Simulation summary

With PET-MAD-S 1.6 (machine-learned potential), we obtain for MgY3Ir2RhZn2 (Amm2) a GH of 37.06 GPa, a polycrystalline Young's modulus (Hill) of 99.00 GPa, a Poisson's ratio (Hill) of 0.336, a polycrystalline longitudinal sound velocity of 4.154 km/s, an aggregate shear-wave velocity VS of 2.066 km/s and a θD from elastic constants of 257.3 K.
Calculations on rocksalt CaSe (Fm-3m) with PET-MAD-S 1.6 (machine-learned potential) yield a GH of 34.92 GPa, a polycrystalline Young's modulus (Hill) of 85.35 GPa, a second-order elastic constant C11 of 112.8 GPa, a second-order elastic constant C12 of 20.33 GPa, a second-order elastic constant C44 of 28.91 GPa and a Poisson's ratio (Hill) of 0.222.
Calculations on LuScMn2Ru2Si4 (C222) with PET-OMat-S (machine-learned potential) yield a GH of 68.28 GPa, a polycrystalline Young's modulus (Hill) of 177.4 GPa, a highest Gamma-point phonon wavenumber of the calculated cell of 457.6 cm-1, an E_mix (ref. ScMnRuSi2 and LuMnRuSi2, both I-4m2) of 0.924 meV per atom, a Poisson's ratio (Hill) of 0.299 and a polycrystalline longitudinal sound velocity of 5.902 km/s.
With PET-OMat-S (machine-learned potential), we obtain for TiNb2Cu12 (I4/m) a GH of 27.00 GPa, a polycrystalline Young's modulus (Hill) of 76.21 GPa, a second-order elastic constant C11 of 182.4 GPa, a second-order elastic constant C12 of 124.4 GPa, a second-order elastic constant C13 of 126.3 GPa and a second-order elastic constant C33 of 172.4 GPa.
Measurements on MnAl2O4 (Fd-3m) find a shear modulus of 88.7 GPa (single crystal, Brillouin scattering), a C11 of 271.3 GPa (single crystal, Brillouin scattering), a C44 of 124.9 GPa (single crystal, Brillouin scattering) and an ordered moment of 3.91 μB (cubic, for Mn, 4.2 K). Calculations on galaxite (MnAl2O4) with PBEsol (remark: not the ground state) yield a GH of 79.84 GPa, a polycrystalline Young's modulus (Hill) of 210.8 GPa, a second-order elastic constant C11 of 267.0 GPa, a second-order elastic constant C44 of 104.2 GPa, a highest spin magnetic moment among all atomic sites of 4.367 μB and an aggregate shear-wave velocity VS of 4.373 km/s.
With MACE-MPA-0 (machine-learned potential), we obtain for Hf2VCN2 (P3m1) a GH of 139.8 GPa, a polycrystalline Young's modulus (Hill) of 355.6 GPa, a second-order elastic constant C11 of 445.8 GPa, a second-order elastic constant C12 of 160.4 GPa, a second-order elastic constant C13 of 172.2 GPa and a second-order elastic constant C33 of 442.6 GPa.
Calculations on BaBiSb (C2/c) with MACE-MPA-0 (machine-learned potential) yield a GH of 4.46 GPa, a polycrystalline Young's modulus (Hill) of 12.88 GPa, an E_mix (ref. BaBi2 and BaSb2, both Fd-3m) of -0.048 meV per atom, a Poisson's ratio (Hill) of 0.444, a polycrystalline longitudinal sound velocity of 2.456 km/s and an aggregate shear-wave velocity VS of 0.779 km/s.
Calculations on 1T-ZrS2 with PET-OMat-S+D3(BJ) (machine-learned potential) yield a GH of 27.53 GPa, a polycrystalline Young's modulus (Hill) of 67.56 GPa, a second-order elastic constant C11 of 126.8 GPa, a second-order elastic constant C12 of 28.78 GPa, a second-order elastic constant C13 of 11.42 GPa and a second-order elastic constant C33 of 52.85 GPa.
With PET-OMAD-S (machine-learned potential), we obtain for Ru3Ga2Al (Cmmm) a GH of 93.39 GPa, a polycrystalline Young's modulus (Hill) of 243.6 GPa, a Poisson's ratio (Hill) of 0.304, a polycrystalline longitudinal sound velocity of 5.820 km/s, an aggregate shear-wave velocity VS of 3.088 km/s and a θD from elastic constants of 433.9 K.
Calculations on TiMoW4PtAl (Pm) with MACE-MPA-0 (machine-learned potential) yield a GH of 112.2 GPa, a polycrystalline Young's modulus (Hill) of 296.9 GPa, a highest Gamma-point phonon wavenumber of the calculated cell of 331.9 cm-1, an E_mix (ref. TiMo5PtAl and TiW5PtAl, both Pmm2) of 0.707 meV per atom, a Poisson's ratio (Hill) of 0.323 and a polycrystalline longitudinal sound velocity of 5.422 km/s.
Calculations on SnGeSeTe (Cc) with PBEsol yield a GH of 23.26 GPa, a polycrystalline Young's modulus (Hill) of 58.57 GPa, a Poisson's ratio (Hill) of 0.259, a polycrystalline longitudinal sound velocity of 3.420 km/s, an aggregate shear-wave velocity VS of 1.951 km/s and a θD from elastic constants of 215.1 K.
With CHGNet 0.3.0 (machine-learned potential), we obtain for Nb2MoWO10 (P-4m2) a GH of 7.96 GPa, a polycrystalline Young's modulus (Hill) of 22.53 GPa, a highest Gamma-point phonon wavenumber of the calculated cell of 942.5 cm-1, an E_mix (ref. NbMoO5 and NbWO5, both P4/nmm) of -3.790 meV per atom and a Poisson's ratio (Hill) of 0.416.